## defect chalcopyrite cadmium gallium sulfide in I-4
PBE results
static dielectric constant: 9.5
observed: static permittivity = 12.3 (in the basal plane, 300 K)

## BaTe2 (barium ditelluride) in I4/mcm, biaxial ε∥ = -1%, (001) plane
PBEsol results
remark: without LO-TO splitting
ω_max(Γ): 174 cm⁻¹

## ordered AlP0.75As0.25 in I-42m, biaxial ε∥ = -0.5%, (001) plane
GFN1-xTB (tight binding) results
average volume per atom: 21.3 Å³ per atom

## rock-salt GeC in Fm-3m
AM05 results
remark: doubtful: it includes the strain energy of another functional's geometry
total energy with respect to the R3m structure: 787.9 meV/atom

## ordered In0.5Al0.5ScO3 in R3
LDA results
remark: doubtful: it includes the strain energy of another functional's geometry
E_form: -3.21 eV/atom

## ordered Sn0.5Ge0.5Se0.25Te0.75 in Pm
rev-vdW-DF2 results
minimum distance from Se to its nearest neighbors: 2.538 angstrom
longest Se bond length in the first coordination shell: 2.835 angstrom

## vacancy-ordered double perovskite Cs2TeCl6 in Fm-3m
PBE results
average volume per atom: 34.4 Å³ per atom
observed: volume = 31.69 Å³/atom (diffraction)

## Hf2ZrS6 in P-3m1, +4.5% shear strain between [11-20] and [1-100]
HSE06@PBE results
calculated energy gap: 1.59 eV

## Ni3Fe in I4/mmm
MACE-MPA-0 (machine-learned potential) results
total energy with respect to the Pmmn structure: -1.33 meV/atom

## ordered Ga0.2Al0.8Sb in Imm2, +2% uniaxial deformation along [010]
HSE06@PBE results
calculated energy gap: 1.45 eV
observed: Ga0.2Al0.8Sb (alloy, F-43m): band gap = 1.49 eV (300 K, cast ingot, p-type 8.6e17 to 2.8e18 cm-3, optical)

## InBP2 in P-4m2
PET-MAD-S 1.6 (machine-learned potential) results
C44: 72.45 GPa

## RhAuRuAl in Pmmm, at p = 9 GPa
PBEsol results
near-Fermi-level density of states (DOS, window half-width ≈ 0.2 eV): 0.704 states/eV per atom
mean Fermi speed: 3.898 10⁵ m/s

## ordered LuSb0.75P0.25 in Pm-3m
PBEsol results
E_form: -1.09 eV/atom

## PtNi3Ge4 in Pm
RPBE results
near-Fermi-level density of states (DOS, window half-width ≈ 0.2 eV): 0.327 states/eV per atom

## LaScAl2O6 in R32
PBE results
calculated energy gap: 3.78 eV

## scheelite-type potassium tetraoxotechnetate(VII), at p = 3 GPa
LDA results
calculated smallest direct gap: 3.212 eV

## AuAgIn in F-43m
PBEsol results
E_form: -0.07 eV/atom

## ScInN2 in R-3m, -1.6% biaxial strain in the (0001) plane
HSEsol results
calculated smallest direct gap: 3.858 eV

## AgAsSe2 in R-3m, at p = 2 GPa
r2SCAN results
lattice parameter a: 3.863 angstrom
lattice parameter c: 19.38 angstrom
density ρ: 6.777 g cm⁻³
average distance from each atom to its closest neighbor: 2.732 angstrom
minimum distance from As to its nearest neighbors: 2.710 angstrom
longest As bond length in the first coordination shell: 2.710 angstrom
observed: AgAsSe2 (R-3m) at ambient pressure: a = 3.915, c = 20.376 Å (diffraction)

## ZrSnHf2Si2O12 in C2, -3% strain along [010], no Poisson relaxation
LDA results
remark: doubtful
hole effective mass (harmonic mean over directions): 3.485 m₀

## Co2PdSi6 in P-3m1
PET-OMat-S (machine-learned potential) results
lowest zone-center optical phonon frequency (negative if imaginary): 74.97 cm⁻¹

## Ru3Pt in Pmm2
PBEsol results
average volume per atom: 13.7 Å³ per atom

## Mg3H4O5 in P-3m1, +1% uniaxial strain along [1-100]
r2SCAN+D3(BJ) results
lattice parameter a: 3.083 angstrom
lattice parameter c: 11.82 angstrom
density ρ: 2.696 g cm⁻³
average distance from each atom to its closest neighbor: 1.333 angstrom
minimum distance from Mg to its nearest neighbors: 2.056 angstrom
longest Mg bond length in the first coordination shell: 2.159 angstrom

## Li2F in P-3m1, -1.6% uniaxial deformation along [11-20]
PBE results
remark: doubtful
near-Fermi-level density of states (DOS, window half-width ≈ 0.2 eV): 0.135 states/eV per atom

## Y2NAs in P3m1
PBE results
remark: doubtful: it includes the strain energy of another functional's geometry
E_form: -1.09 eV/atom

## Ca2NF (calcium nitride fluoride) in P-3m1
PBE results
E_form: -1.97 eV/atom

## ordered Ca0.5Sr0.5ZrO3 in Cmmm
rigid-ion Morse (force field) results
remark: without LO-TO splitting
ω_max(Γ): 880 cm⁻¹

## Ru3Co in Imm2, +3% uniaxial strain along [010]
PET-OMat-S (machine-learned potential) results
average volume per atom: 13.2 Å³ per atom

## BiSmCuO4 in I4mm
PBEsol results
near-Fermi-level density of states (DOS, window half-width ≈ 0.2 eV): 0.869 states/eV per atom
spin polarisation of the electronic states near the Fermi level: 88.95 %
maximum spin magnetic moment on a single atom: 5.033 μ_B

## fluorite-type PtSn2 in Fm-3m
PBEsol results
remark: without LO-TO splitting
ω_max(Γ): 144 cm⁻¹

## Fe2AgCo in Cmmm, in the Fe2RhCo lattice
PBEsol results
net magnetization: 1.71 μB per atom

## CuAuGe2 in Pmn21
PBEsol results
average volume per atom: 17.3 Å³ per atom